Computed values

BiSeI (space group Pnma)
functional: r2SCAN+rVV10
average volume per atom: 33 Å^3/atom
experiment: volume = 32.34 Å³/atom (293 K, diffraction)

Li2WO6Te (space group P21/c)
functional: HSE06
average volume per atom: 12 Å^3/atom
experiment: volume = 12.21 Å³/atom (293 K, diffraction)

cotunnite (lead(II) chloride)
functional: vdW-DF-cx
average volume per atom: 26 Å^3/atom
experiment: volume = 25.91 Å³/atom (diffraction)

cubic perovskite potassium magnesium trifluoride
functional: SCAN
average volume per atom: 12 Å^3/atom
experiment: volume = 12.70 Å³/atom (diffraction)

hcp terbium metal (space group P63/mmc)
functional: r2SCAN
average volume per atom: 33 Å^3/atom
experiment: volume = 32.13 Å³/atom (diffraction)

GaTi2N MAX phase
functional: revPBE+D3
average volume per atom: 12 Å^3/atom

LFP (space group Pnma)
functional: r2SCAN
average volume per atom: 10 Å^3/atom
experiment: volume = 10.40 Å³/atom (293 K, diffraction)

Ba5B3O9F (space group Pnma)
functional: PBE+D3
average volume per atom: 16 Å^3/atom
experiment: volume = 16.12 Å³/atom (293 K, diffraction)

AlNaGe (space group P4/nmm)
functional: revTPSS
average volume per atom: 21 Å^3/atom
experiment: volume = 21.46 Å³/atom (diffraction)

NaCeP2Se6 (space group P21/c)
functional: PBEsol
average volume per atom: 25 Å^3/atom
experiment: volume = 25.52 Å³/atom (293 K, diffraction)

orthorhombic Ag2SO4 (space group Fddd)
functional: PET-MAD (a learned potential that was trained on r2SCAN), at its own relaxed structure and not DFT's
average volume per atom: 14 Å^3/atom
experiment: volume = 13.40 Å³/atom (diffraction)

B2 OsTi
functional: PET-MAD (a learned potential that was trained on r2SCAN), at its own relaxed structure and not DFT's
average volume per atom: 15 Å^3/atom
experiment: volume = 14.47 Å³/atom (diffraction)

AlB2-type scandium diboride
functional: r2SCANh
average volume per atom: 10 Å^3/atom
experiment: volume = 10.08 Å³/atom (diffraction)

L12 Pd3Fe
functional: PET-OMat (a learned potential that was trained on PBE), at its own relaxed structure and not DFT's
average volume per atom: 15 Å^3/atom

magnesium aluminum oxide spinel
functional: PBEsol
average volume per atom: 10 Å^3/atom
experiment: volume = 9.45 Å³/atom (diffraction)

Ti2AlC MAX phase (space group P63/mmc)
functional: PBE
average volume per atom: 14 Å^3/atom

Sb2O5 (space group C2/c)
functional: optB88-vdW
average volume per atom: 12 Å^3/atom
experiment: volume = 11.37 Å³/atom (diffraction)

benitoite (TiBaSi3O9)
functional: optB88-vdW
average volume per atom: 14 Å^3/atom
experiment: volume = 13.31 Å³/atom (diffraction)

nickel thiophosphate (space group C2/m)
functional: PBEsol
average volume per atom: 18 Å^3/atom

livingstonite HgSb4S8
functional: PBE
average volume per atom: 26 Å^3/atom
experiment: volume = 24.23 Å³/atom (diffraction)

RbC8 (space group Fddd)
functional: HSE06+D3
average volume per atom: 13 Å^3/atom

Co2FeGa (space group Fm-3m)
functional: BLYP
average volume per atom: 12 Å^3/atom
experiment: volume = 11.80 Å³/atom (diffraction)

phosphorus pentaselenide (space group P21/c)
functional: LDA
average volume per atom: 23 Å^3/atom
experiment: volume = 26.97 Å³/atom (295 K, diffraction)

Sc2CdS4 (space group Fd-3m)
functional: r2SCANh
average volume per atom: 22 Å^3/atom

manganese niobate (space group Pbcn)
functional: revPBE+D3
remark: D3 may have made this false
average volume per atom: 12 Å^3/atom
experiment: volume = 11.73 Å³/atom (diffraction)

KTA (potassium titanyl arsenate)
functional: HSE06
average volume per atom: 15 Å^3/atom
experiment: volume = 14.57 Å³/atom (diffraction)

C15 Pt2Er
functional: r2SCAN
average volume per atom: 18 Å^3/atom
experiment: volume = 18.11 Å³/atom (diffraction)

CoBaF4 (space group Cmc21)
functional: HSE06+D3
average volume per atom: 15 Å^3/atom
experiment: volume = 15.11 Å³/atom (296 K, diffraction)

delta-TiH2 (space group Fm-3m)
functional: vdW-DF3-opt2
average volume per atom: 7 Å^3/atom
experiment: volume = 7.42 Å³/atom (diffraction)

ZrSiS (space group P4/nmm)
functional: RPBE
average volume per atom: 17 Å^3/atom
experiment: volume = 16.95 Å³/atom (diffraction)

CaC2-type potassium dioxide
functional: optB88-vdW
average volume per atom: 16 Å^3/atom
experiment: volume = 18.16 Å³/atom (diffraction)

Pt3Ta (space group P21/m)
functional: HSE06+D3
average volume per atom: 15 Å^3/atom
experiment: volume = 15.35 Å³/atom (diffraction)